crystal, space group, system, method, remark, result, experimental value
VW2MoSi8, Cmmm, -, HSE, -, average DOS within approximately ±0.4 eV of the Fermi level 0.206 states/eV per atom, -
B₃GaAlSb₅, #160, -, PET-OMAD-S (machine-learned potential), without LO-TO splitting, maximum zone-center phonon frequency (no LO-TO splitting) 567 cm⁻¹, -
Sr₂Ge, #225, -, GGA-PBEsol, -, atomic volume 36 Å^3/atom, Sr2Ge (Pnma): volume 33.67 Å³/atom (diffraction)
KBaBO₃, #12, -, SCAN, doubtful: it includes the strain energy of another functional's geometry, E_form -2.8 eV atom⁻¹, -
Al₄NP₃, #8, -, r2SCAN+SOC, -, E_form -0.8 eV atom⁻¹, -
MnFe₇N₂, #139, -, PET-OMat-S (machine-learned potential), not the ground state, softest optical mode frequency at q = 0 (negative if unstable) 80.18 cm⁻¹, -
PbGeO₄, #119, -, PBEsol+D3(BJ), -, atomic volume 13 Å^3/atom, -
ScAsS3Se, P1, on the lattice of GaAsS3Se, DD-RSH-CAM, -, computed lowest direct bandgap 2.774 eV, -
LiSbSe₂, #166, -, GAM, -, E_form -0.4 eV atom⁻¹, -
Ir₂Rh₂Cu, #8, at 20 GPa, HSE, -, atomic volume 13 Å^3/atom, -
BaCuSiGe₂, #107, -, PET-OMat-S (machine-learned potential), -, atomic volume 21 Å^3/atom, -
Mg₃Te₂Cl₂, #199, -, r²SCAN, -, "softest optical mode frequency at q = 0 (negative if unstable) 35.87 cm⁻¹; orientationally averaged electronic relative permittivity εr,∞ 4.847; directionally averaged long-wavelength refractive index 2.202; birefringence Δn (ne − no) 0.000", -